DFT results

HISS gives O6 Rh2 Sr1 [P-31m, No. 162] a calculated band gap of 0.0 eV.
DFT (r2SCAN) predicts that Na2AuCoO4 [Pm] has a largest spin moment on one atom of 1.600 μB.
DFT (PBEsol) predicts that Ag1 Al5 [P4/mmm, No. 123] has a volume of 16 Å³/atom.
WC gives Au5 In1 [P2/m, No. 10] a density of states within about 0.2 eV of the Fermi level of 0.299 states/eV per atom.
HSE03 predicts that C1 In1 Mn1 Ti1 [P6_3mc, No. 186] has a density of states within about 0.2 eV of the Fermi level of 0.318 states/eV per atom, a spin polarisation near the Fermi level of -42.79 % and a largest spin moment on one atom of 3.851 μB.
DFT (PBEsol) predicts that BaTa2Se2S4 [Cm] (at 0.5 GPa) has a volume of 27 Å³/atom.
DFT (LDA) predicts that C2 Mo3 N3 Ta2 [P3m1, No. 156] (remark: doubtful: it includes the strain energy of another functional's geometry) has an energy of formation of -0.8 eV/atom.
hybrid DFT (HSE06) predicts that Ba3SrTa2O9 [P63/m] (+2.4% biaxial strain in the (0001) plane) has a calculated smallest direct gap of 5.587 eV, an energy relative to the unstrained cell of 9.733 meV/atom and a mean in-plane stress, positive in tension of 3.881 GPa.
DFT (r2SCAN) predicts that Ta2CrCo [P4/mmm] has a calculated band gap of 0.0 eV.
SevenNet-l3i5+D3(BJ) (machine-learned potential) gives Al5 Ga2 P7 [R3m, No. 160] an elastic constant C44 of 36.19 GPa, a Poisson's ratio (Hill average) of 0.302, a Vickers hardness (empirical estimate) of 6.257 GPa, a longitudinal speed of sound in a polycrystal of 7.105 km/s, a transverse speed of sound in a polycrystal of 3.787 km/s and an elastic Debye temperature of 462.8 K.
SevenNet-l3i5 (machine-learned potential) predicts that Li3 O4 U1 [P2/c, No. 13] has a bulk modulus of 70 GPa.
DFT (PBEsol) predicts that As1 Ba2 Cu2 F2 Sb1 [P4mm, No. 99] (+2.4% biaxial strain in the (001) plane) (remark: doubtful) has an energy relative to the unstrained cell of 5.688 meV/atom.
DFT (r2SCAN) gives K1 S2 Se2 Si1 Y1 [P2_1, No. 4] an energy of formation of -1.5 eV/atom.
DFT (r2SCAN) gives Ti2MnRh2NiGa2 [P-4m2] a density of states within about 0.2 eV of the Fermi level of 0.379 states/eV per atom, a shear modulus (Hill average) of 88.31 GPa, a Young's modulus (Hill average) of 231.8 GPa, an elastic constant C11 of 339.9 GPa, an elastic constant C12 of 113.8 GPa and an elastic constant C13 of 166.0 GPa.
M05-2X predicts that RbZn2Br5 [C2] has a calculated smallest direct gap of 7.359 eV.
AM05 predicts that Rb2TlCl5 [I4mm] has a hole mass (harmonic mean over directions) of 2.076 m_e and a median energy of the optical transitions of 8.188 eV.
DFT (r2SCAN) predicts that ordered Sr0.5Ca0.5O [P-3m1, No. 164] has a hole mass (harmonic mean over directions) of 0.873 m_e.
PET-OMAD-S (machine-learned potential) gives Ni1 Se2 [C2/m, No. 12] (+2.4% biaxial strain in the (001) plane) a volume of 18 Å³/atom. In experiments on unstrained Ni1 Se2 (Pa-3), the volume is 17.67 Å³/atom (diffraction).
r2SCAN+rVV10 gives Pd1 Te1 [Fm-3m, No. 225] a density of states within about 0.2 eV of the Fermi level of 0.567 states/eV per atom and a mean Fermi velocity of 10.06 10⁵ m/s.
DFT (r2SCAN) predicts that Nb5 Pd1 Ta1 Ti1 [Immm, No. 71] has an energy of formation of 0.0 eV/atom.
DFT (r2SCAN) gives Ni3 Ti2 V1 [R-3m, No. 166] (+2% uniaxial strain along [1-100]) a calculated band gap of 0.0 eV.
rev-vdW-DF2 gives Br1 Cl1 Sr1 [Cmmm, No. 65] a volume of 36 Å³/atom.
rSCAN gives B2 Ga1 Ge1 Hf4 [P-6m2, No. 187] (on the lattice of Hf4GaGeC2) a density of states within about 0.2 eV of the Fermi level of 0.441 states/eV per atom.
hybrid DFT (HSE06) gives AuPd3 [Cmmm] a volume of 16 Å³/atom.
DFT (LDA) predicts that As2 Cu1 La1 Na1 Ni1 [P-6m2, No. 187] has a density of states within about 0.4 eV of the Fermi level of 0.548 states/eV per atom.
BEEF-vdW gives CaSnO3 [R-3] (+0.75% shear strain between [1-100] and [11-20]) a median energy of the optical transitions of 8.771 eV.
DFT (PBEsol) gives Ag1 Cs1 F6 [R-3, No. 148] (remark: doubtful) a mean electron mass of 3.23 m_e.
MS2 predicts that As4 Sn3 [P-43m, No. 215] (at 3 GPa) has a mean electron mass of 0.25 m_e.
MS-PBEl predicts that Al4 Sc1 Ta2 [I4/mmm, No. 139] (remark: doubtful: it includes the strain energy of another functional's geometry) has an energy of formation of -0.3 eV/atom.
DFT (LDA) predicts that MnFePd2Ni4 [P4/mmm] (remark: doubtful: it includes the strain energy of another functional's geometry) has an energy of formation of 0.0 eV/atom.
PET-OMat-S (machine-learned potential) gives NbRu2Al6 [Fmmm] an energy of formation of -0.4 eV/atom.
DFT (r2SCAN) predicts that Bi1 Zr1 [P2_13, No. 198] has a lowest optical phonon at the zone centre (negative if imaginary) of 72.80 cm⁻¹.